DFT results

1. Ba2RuH6 [Fm-3m]: HSE06 calculated lowest direct bandgap 3.447 eV
2. tungsten (W) [Im-3m]: r2SCAN average volume per atom 16 Å3/atom [lab value: volume = 15.85 Å³/atom (298 K, diffraction)]
3. VCr3S6 [R-3]: HISS (remark: not the ground state) magnetic moment 1.1 μ_B/atom [lab value: V0.25Cr0.75S1.5 (alloy, R-3): saturation moment per atom = 0.092 μB (5 K, SQUID)]
4. MgZn<sub>2</sub>O<sub>3</sub> [I-4m2], -2.25% biaxial strain in the (110) plane: r2SCAN average volume per atom 12 Å3/atom
5. TiPt2S3Se3 [P3m1]: rVV10 heat of formation -0.6 eV per atom
6. ZrAgGa2 [P4/mmm], +3% biaxial strain in the (001) plane: HSE06 (remark: doubtful) E<sub>strain</sub> 15.12 meV per atom
7. MgScTi [P4/nmm]: r2SCAN density ρ 3.068 g cm⁻³, average nearest-neighbor distance ⟨d<sub>NN</sub>⟩ 3.010 Å, lattice constant a 3.138 Å, unit-cell parameter c 12.88 Å, average distance from the Ti site to its 12 nearest neighbors 3.017 Å
8. La2InGe [Amm2]: AM05 heat of formation -0.7 eV per atom